formula & symmetry & case & method & remark & result & observed \\
\hline
AlCNi₃ & Pm-3m & +4.5% uniaxial strain along [110], other dimensions held & DFT (LDA) & - & density of states within about 0.2 eV of the Fermi level 0.445 states/eV per atom & - \\
TiHfPb₂O₆ & Pmm2 & +1.6% biaxial strain in the (001) plane & r2SCANh & doubtful: the k-points may have missed a band edge, or a crossing of bands & theoretical smallest direct gap 3.504 eV & - \\
TaSnS3Se & P3m1 & - & PBE+D3(BJ) & - & formation energy -0.73 eV per atom & - \\
AlH3 & Pnnm & +1% uniaxial strain along [100] & DFT-PBEsol & - & static dielectric constant 9.7 & - \\
Be12V & I4/mmm & - & DFT-PBEsol & - & volume 8.3 Å³ per atom & - \\
cubic perovskite AlBiO₃ & - & at 2 GPa & DFT-PBEsol & - & lowest optical phonon at the zone centre (negative if imaginary) -160.4 cm⁻¹; mean electronic relative permittivity 8.120; long-wavelength refractive index (mean over directions) 2.849; birefringence (extraordinary less ordinary index) 0.000 & - \\
Al₄Sr & I4/mmm & - & r2SCAN+D4 & - & density of states within about 0.2 eV of the Fermi level 0.234 states/eV per atom & - \\
SnSi3 & P-4m2 & on the lattice of GeSi3 & DFT-PBEsol & - & mean distance to the nearest neighbour 2.341 Å; mean distance from the Sn site to its 4 nearest neighbours 2.467 Å & - \\
BiSbTe₃ & - & nanosheet, +0.75% uniaxial strain in its plane, at right angles to a shortest lattice vector & DFT (LDA) & - & ionization potential 4.56 eV & - \\
NiO & R-3m & - & DFT-PBE & - & volume 9.2 Å³ per atom & NiO (Fm-3m): volume = 9.08 Å³/atom (diffraction) \\
MoWS₂Te₂ & - & nanosheet & DFT-r2SCAN & - & electron affinity 3.88 eV & - \\
Zn₆VTi & P4/mmm & - & DFT-PBE & - & lattice constant a 3.875 Å; lattice constant c 7.735 Å; density 7.021 g/cm³; mean distance to the nearest neighbour 2.714 Å; shortest distance from V to its first shell of neighbours 2.706 Å; longest distance from V to its first shell of neighbours 2.740 Å & - \\
TiZn & R-3m & - & DFT-PBE & - & density 5.877 g/cm³; mean distance to the nearest neighbour 2.802 Å; lattice constant a 2.802 Å; lattice constant c 14.12 Å; shortest distance from Zn to another atom 2.802 Å & - \\
NiMnBa₂O₆ & P4/mmm & - & PET-OMat-S (machine-learned potential) & - & volume 13.2 Å³ per atom & - \\
ZnGeO₃ ilmenite & - & +1% biaxial strain in the (10-10) plane, other dimensions held & DFT-PBE & - & mean distance to the nearest neighbour 1.936 Å; shortest distance from Zn to its first shell of neighbours 2.023 Å; longest distance from Zn to its first shell of neighbours 2.031 Å & - \\
fcc Fe & - & - & CHGNet 0.3.0 (machine-learned potential) & not the ground state & elastic constant C11 30.71 GPa; elastic constant C12 52.16 GPa; elastic constant C44 67.40 GPa & C11 = 154 GPa (fcc, 1428 K), C12 = 122 GPa (γ (fcc), single crystal, 1428 K, adiabatic, approximate), C44 = 77 GPa (γ (fcc), single crystal, 1428 K, adiabatic, approximate) \\